tetragonal Ti₂Ru₂In (#127), cell parameters taken from Ti₂Ni₂In by DFT-r2SCAN → density of states within about 0.2 eV of the Fermi level 0.893 states/eV per atom
tetragonal Rb₂MoOCl₅ (#107), biaxially strained by +2% in the (110) plane by DFT (LDA) → net magnetic moment 0.11 μB/atom
orthorhombic FeSn₂ (#70), FM spin arrangement by DFT (LDA) → density of states within about 0.4 eV of the Fermi level 0.794 states/eV per atom, spin polarisation near the Fermi level -29.02 %, largest spin moment on one atom 1.683 μB; vs measured: FeSn2 (I4/mcm): ordered moment 1.7 μB (for Fe, at 5 K)
CoAgCu6 (P2/m) by DFT-r2SCAN → volume 12.3 Å³/atom
orthorhombic InGa₂AlSb₄ (#39) by SevenNet-l3i5+D3(BJ) (machine-learned potential) → volume 29.9 Å³/atom
ScFe6Ge4 (R-3m), spins parallel by DFT (LDA) → density of states within about 0.4 eV of the Fermi level 1.054 states/eV per atom, spin polarisation near the Fermi level -51.36 %, largest spin moment on one atom 1.426 μB
trigonal SrHfN₂O₈ (#147) by DFT-PBEsol → hole mass (harmonic mean over directions) 1.632 m_e, median energy of the optical transitions 9.240 eV
NiRhF6 (P-31c) by DFT-r2SCAN → net magnetic moment 0.38 μB/atom
In4GaAs5 (I-4) by DFT-PBEsol → formation energy -0.22 eV/atom
rhombohedral Cu₆Sn (#166), +2.25% biaxial strain in (10-10), no Poisson relaxation by DFT-r2SCAN → calculated band gap 0.00 eV
trigonal TiWAlC (#164) by PET-OMat-S (machine-learned potential) → elastic constant C44 117.9 GPa, Poisson's ratio (Hill average) 0.221, longitudinal speed of sound in a polycrystal 6.099 km/s, transverse speed of sound in a polycrystal 3.650 km/s, elastic Debye temperature 502.0 K
monoclinic C₁₆H₆F₄N₂O₂ (#14), under 6 GPa pressure by DFT (LDA) (remark: doubtful) → mean electron effective mass 3.70 m_e
tetragonal CsK₂MnS₄ (#121) by DFT-HSE06 → formation energy -0.81 eV/atom
orthorhombic SrLuCuS₂Se (#63) by DFT-PBEsol → volume 21.6 Å³/atom
AgAlGeO4 (C2) by DFT-PBEsol (remark: doubtful) → hole mass (harmonic mean over directions) 4.693 m_e
tetragonal Ca₂MgSi₂S₇ (#113) by DFT-PBEsol → formation energy -1.30 eV/atom
monoclinic TaNbPtS₆ (#8) by r²SCAN+D3(BJ) → density of states within about 0.2 eV of the Fermi level 0.429 states/eV per atom
hexagonal LaGa₂ (#191) by DFT-r2SCAN (remark: without LO-TO splitting) → highest zone-center phonon frequency 245 cm-1
RuCo2Ni2Si10 (R3m), -1.2% biaxial strain in the (0001) plane by DFT-r2SCAN → lattice constant a 3.729 Å, lattice constant c 48.22 Å, density 5.295 g/cm³, mean distance to the nearest neighbour 2.286 Å, shortest distance from Ni to its first shell of neighbours 2.284 Å, longest distance from Ni to its first shell of neighbours 2.399 Å
trigonal CsScMnI₆ (#149), biaxially strained by -1.5% in the (0001) plane by DFT-PBEsol → net magnetic moment 0.56 μB/atom
orthorhombic Pb₃VN₃ (#63) by DFT-PBEsol → volume 18.4 Å³/atom
tetragonal Nb₅Si₃ (#140), biaxially strained by -2.4% in the (110) plane by MACE-MPA-0 (machine-learned potential) → volume 15.7 Å³/atom; vs measured: unstrained Nb5Si3 (I4/mcm): volume 16.03 Å³/atom (diffraction)
body-centered cubic Li by GW (G0W0@PBE) → density of states within about 0.2 eV of the Fermi level 0.497 states/eV per atom, mean Fermi velocity 8.091 10⁵ m/s
TmCuGe (P63mc) by SevenNet-l3i5 (machine-learned potential) → shear modulus (Hill average) 42.23 GPa, Young's modulus (Hill average) 110.4 GPa, elastic constant C11 164.6 GPa, elastic constant C12 79.87 GPa, elastic constant C13 70.27 GPa, elastic constant C33 109.8 GPa